crystal & symmetry & case & method & result & expt. \\
\hline
monoclinic InIrO4 & P2/c & - & GGA-PBEsol & B0 175 GPa & - \\
Zr2Nb2C3 & R-3m & neutral Zr vacancy, 28-atom cell, from the pure elements & MACE-MPA-0 (machine-learned potential) & defect formation energy 3.8 eV & - \\
monoclinic Zn2IrMg2 & C2/c & (001) slab, 9.9 Å film & BLYP & calculated electronic band gap 0.0 eV & - \\
MgMnAu2 & P4/mmm & - & PBEsol+DMFT & highest long-lived on-site d-electron moment in the paramagnetic (PM) phase 3.766 Bohr magnetons; max. d-shell μ_inst 3.855 Bohr magnetons & - \\
tetragonal La2MgN2 & I4/mmm & Fe-for-Mg substitution, 1 in 5 & r²SCAN & density of states within about 0.4 eV of the Fermi energy 0.310 states/eV per atom; spin polarisation in the vicinity of the Fermi level -7.11 %; total spin magnetic moment of the cell 2.881 Bohr magnetons; largest local magnetic moment (spin contribution) 2.749 Bohr magnetons & - \\
hexagonal AlCu3Ti2 & P63/mmc & (10-10) slab, 12.8 Å film & r²SCAN & γ_surf 2.0 J m⁻² & - \\
tetragonal Rh2LaSi2N & I4/mmm & (100) slab, 6.0 Å film & HSE12s & calculated electronic band gap 0.0 eV & - \\
orthorhombic GaAgS2 & Pna21 & - & r²SCAN & V/N 22 Å3/atom & GaAgS2 (I-42d): volume = 21.15 Å³/atom (diffraction) \\